Simulation summary

compound	symmetry	system	theory	remark	result	measured
SnCdS3	R-3, No. 148	-	DFT-LDA	doubtful: it includes the strain energy of another functional's geometry	formation energy from the elements -0.54 eV atom⁻¹	-
Ge9C	R3m, No. 160	-1.6% uniaxial strain along [0001]	hybrid DFT (HSE06)	-	cell volume per atom 20.5 Å^3/atom	-
Cd3Mg3S4Se2	P4mm, No. 99	-	DFT (PBEsol)	-	conduction-band effective mass 0.27 m_e	-
Hf2CN	I4_1/amd, No. 141	-	SevenNet-l3i5 (machine-learned potential)	-	cell volume per atom 12.1 Å^3/atom	-
SnCuScS3	P2_1/m, No. 11	-	hybrid DFT (HSE06)	-	formation energy from the elements -1.11 eV atom⁻¹	-
Al2InNP2	Imm2, No. 44	-	DFT (r2SCAN)	-	unit-cell parameter a 3.771 Å; lattice parameter b 11.07 Å; lattice parameter c 5.259 Å; density 3.703 g/cm^3; ⟨dNN⟩ 2.099 Å	-
ZrLa2CaO6	R-3, No. 148	-	SG4	-	cell volume per atom 14.7 Å^3/atom	-
Cu3Hf	Pm-3m, No. 221	-	DFT (PBEsol)	-	cell volume per atom 14.2 Å^3/atom	-
L21 InPd2Mn	-	-	DFT (r2SCAN)	-	cell volume per atom 16.2 Å^3/atom	-
LiVOsGe	F-43m	-	DFT (PBEsol)	-	cell volume per atom 12.9 Å^3/atom	-
Mo3WSSe7	P3m1, No. 156	-	HSE06+D3(BJ)	-	calculated band-gap energy 1.00 eV	-
Al2Zn2Gd	I4/mmm, No. 139	-	hybrid DFT (HSE06)	-	formation energy from the elements -0.42 eV atom⁻¹	-
tetragonal KN3	-	-1% uniaxial strain along [100]	DFT (r2SCAN)	-	ε(0) 5.2	unstrained KN3 (I4/mcm): static permittivity 6.9
MgBePb2P2As2	P1	-	DFT (r2SCAN)	-	formation energy from the elements -0.16 eV atom⁻¹	-
SiO2	P2_1/c, No. 14	-	r2SCAN+rVV10	-	calculated minimum direct band gap 6.368 eV	SiO2 (P42/mnm): optical gap 8.75 eV (single crystal, 290 K, optical absorption threshold)
beta-Ga2O3	C2/m, No. 12	+2% uniaxial strain along [010]	DFT (r2SCAN)	-	cell volume per atom 10.6 Å^3/atom	unstrained Ga2O3 (C2/m): volume 10.44 Å³/atom (273 K, diffraction)
K2ScSbTeS3	Pm	-	r2SCAN+rVV10	-	conduction-band effective mass 0.44 m_e	-
MgSc2O4	Cmce	-	DD-PBE0	-	calculated band-gap energy 6.00 eV	-
Mg6In2N	Fm-3m	-	HSEsol	doubtful	density of states N(E) averaged over approximately EF ± 0.2 eV 0.356 states/eV per atom	-
PdTe2	Pa-3	-	DFT (r2SCAN)	-	G_Hill 22.84 GPa; Young's modulus E in the Hill approximation 62.35 GPa; elastic stiffness constant C11 107.7 GPa; elastic stiffness constant C12 61.56 GPa; elastic stiffness constant C44 22.68 GPa; ν_VRH 0.365	-
K2HgSiSe4	I-42m	-2.4% uniaxial strain along [001]	DFT (r2SCAN)	-	ε(0) 10.3	-
rhombohedral graphite (C)	-	+1% uniaxial strain along [11-20]	SCAN+rVV10	-	E_strain 2.804 meV per atom; uniaxial stress (tension positive) 10.53 GPa	-
Zn2CuMg	I-4m2, No. 119	-	hybrid DFT (HSE06)	doubtful: it includes the strain energy of another functional's geometry	formation energy from the elements -0.05 eV atom⁻¹	-
Al2CO	R-3m, No. 166	-	WC	-	conduction-band effective mass 0.27 m_e	-